{"compound": "Li2NiMn3O8", "space_group": "R-3m", "method": "r²SCAN+rVV10", "D_calc [g/cm³]": 4.53, "energy above the lowest-energy combination of other phases [meV per atom]": 17, "cohesive energy [eV/atom]": 5.03}
{"compound": "RbTcF4", "space_group": "C2/c", "method": "r²SCAN+rVV10", "largest altermagnetic splitting between spin-up and spin-down bands [eV]": 0.01, "avg. altermagnetic splitting ΔE_avg [eV]": 0.003, "energy of the lowest non-altermagnetic order relative to the lowest altermagnetic order [meV per magnetic atom]": 0.1}
{"compound": "Ag3VTe4", "space_group": "P-43m", "method": "r²SCAN", "D_calc [g/cm³]": 5.60, "energy above the lowest-energy combination of other phases [meV per atom]": 52, "cohesive energy [eV/atom]": 3.00}
{"compound": "USc2O6", "space_group": "P4_2/mnm, tetragonal", "method": "GGA-PBE", "theoretical minimum direct energy gap [eV]": 2.01}
{"compound": "MnRhO3", "space_group": "C2", "method": "r²SCAN+U", "volume per atom [Å³/atom]": 10}
{"compound": "VBiO4", "space_group": "Ama2, orthorhombic", "method": "GGA-PBE", "magnetic moment [μ_B/atom]": 0.0}
{"compound": "RbB3O5", "space_group": "P2_12_12_1, orthorhombic", "system": "treated as non-magnetic", "method": "r²SCAN+rVV10", "modulus of rigidity (G) [GPa]": 20.6, "modulus of elasticity [GPa]": 49.9}
{"compound": "Hf2NiS4", "space_group": "C2/m, monoclinic", "method": "r²SCAN", "magnetic-moment-induced volume change ΔV/V [%]": 0.35, "unit-cell deformation ΣM between spin-polarised and non-spin-polarised structures [%]": 0.28}
{"compound": "Th3Ir3Pd2", "space_group": "Cmcm", "method": "GGA-PBE", "volume per atom [Å³/atom]": 21}
{"compound": "Mn2GeO4", "space_group": "Fd-3m", "system": "double counting: following, kelvin: 600", "method": "PBEsol+DMFT at 600 K", "relative DMFT spectral weight of the magnetic ions at the poorer gap edge (taken as 0 for no gap or a gap set by a wide band) [%]": 0.0, "DMFT average long-lived local moment per Mn atom [Bohr magnetons]": 4.8}
{"compound": "wolframite-type MoMnO4", "space_group": "P2/c, monoclinic", "method": "GGA-PBE", "maximum local magnetic moment [Bohr magnetons]": 3.78, "saturation magnetization [T]": 0.00, "energy advantage of parallel spin alignment over the best alternative arrangement [meV per magnetic atom]": -65}
{"compound": "CsTlTe2", "space_group": "I4/mcm", "method": "HSE", "volume per atom [Å³/atom]": 42}
{"compound": "CrF4", "space_group": "I4_1md, tetragonal", "system": "element: Cr", "method": "r²SCAN+U+V (U and V by linear response)", "largest atomic magnetic moment from r²SCAN+U+V [Bohr magnetons]": 1.62}
{"compound": "CoThAsH2", "space_group": "P-6m2, hexagonal", "method": "r²SCAN+rVV10", "D_calc [g/cm³]": 9.82, "cohesive energy [eV/atom]": 4.50, "total DOS at the Fermi energy [per eV per atom]": 0.156}
{"compound": "Cs3KHgSe3", "space_group": "P-62c", "method": "r²SCAN+rVV10", "magnetic moment [μ_B/atom]": 0.0}
{"compound": "Ni4Co6Fe6H5", "space_group": "R3m, rhombohedral", "method": "r²SCAN", "D_calc [g/cm³]": 8.22, "energy above the lowest-energy combination of other phases [meV per atom]": 149, "cohesive energy [eV/atom]": 4.11, "total DOS at the Fermi energy [per eV per atom]": 0.53}
{"compound": "InMnI3", "space_group": "P-6c2, hexagonal", "method": "r²SCAN+U+rVV10", "magnetic moment [μ_B/atom]": 0.0}
{"compound": "β-As2Te3", "space_group": "R-3m", "method": "r²SCAN+rVV10", "B0 [GPa]": 34, "lab value": "bulk modulus 37 GPa (295 K, synchrotron powder XRD in a diamond anvil cell)"}
{"compound": "GeF2", "space_group": "Pnma, orthorhombic", "method": "r²SCAN+rVV10", "D_calc [g/cm³]": 4.09, "energy above the lowest-energy combination of other phases [meV per atom]": 50, "cohesive energy [eV/atom]": 4.12, "lab value": "GeF2 (P212121): cohesive energy 4.19 eV per atom (heats of formation); GeF2 (orthorhombic, P212121): density 3.64 g/cm³ (298 K)"}
{"compound": "ReRuCl6", "space_group": "P-31m, trigonal", "method": "r²SCAN+rVV10", "D_calc [g/cm³]": 4.46, "energy above the lowest-energy combination of other phases [meV per atom]": 53, "cohesive energy [eV/atom]": 3.64}
{"compound": "cubic NbAgO3", "method": "G0W0 from r²SCAN", "min. Eg^dir (G0W0, r2SCAN start) [eV]": 3.16, "G₀W₀/r²SCAN gap difference Eg(direct) − Eg(fundamental) [eV]": 0.43, "lab value": "NbAgO3 (Pbcm): optical gap 2.8 eV (roughly, at an unstated temperature, by optical absorption, on a polycrystal)"}
{"compound": "TlRu2Pa", "space_group": "Fm-3m, cubic", "method": "r²SCAN", "D_calc [g/cm³]": 14.17, "energy above the lowest-energy combination of other phases [meV per atom]": 160, "cohesive energy [eV/atom]": 5.46, "total DOS at the Fermi energy [per eV per atom]": 0.29}
{"compound": "charge-disproportionated FeCaO3", "method": "HSE", "theoretical band gap Eg [eV]": 0.9}
{"compound": "delafossite ScCuO2", "space_group": "R-3m, rhombohedral", "method": "r²SCANh", "volume per atom [Å³/atom]": 13, "lab value": "volume 12.75 Å³/atom (diffraction)"}
{"compound": "CrAgOF2", "space_group": "I4/mcm, tetragonal", "method": "r²SCAN+rVV10", "formation energy per atom [eV/atom]": -2.0}
{"compound": "KRuO3", "space_group": "P63/mmc", "method": "r²SCAN", "volume per atom [Å³/atom]": 13}
{"compound": "TlSnF7", "space_group": "R3", "method": "optB86b-vdW", "formation energy per atom [eV/atom]": -2.1}
{"compound": "Ni9Fe3Cr2P7", "space_group": "P-6, hexagonal", "method": "the learned potential PET-OMATPES (at r²SCAN's structures)", "formation energy predicted by a machine-learning potential [eV/atom]": -0.506, "ML-potential energy difference with respect to the mixture or the alternative candidate [meV per atom]": 13, "machine-learned force field (MLFF) pressure in the DFT-optimised unit cell [GPa]": 0.5}
{"compound": "Ni3Th3Sb4", "space_group": "I-43d, cubic", "method": "r²SCAN", "volume per atom [Å³/atom]": 22}
{"compound": "HfNa2Se3", "space_group": "C2/m, monoclinic", "method": "HSE06+D3", "theoretical minimum direct energy gap [eV]": 2.47, "D_calc [g/cm³]": 5.75, "energy above the lowest-energy combination of other phases [meV per atom]": -139}
{"compound": "Ni3Ca2As4", "space_group": "P4mm, tetragonal", "method": "r²SCAN", "magnetic moment [μ_B/atom]": 0.0}
{"compound": "In2YbSe4", "space_group": "Cccm, orthorhombic", "method": "r²SCAN+rVV10", "D_calc [g/cm³]": 6.38, "energy above the lowest-energy combination of other phases [meV per atom]": 40, "cohesive energy [eV/atom]": 3.72}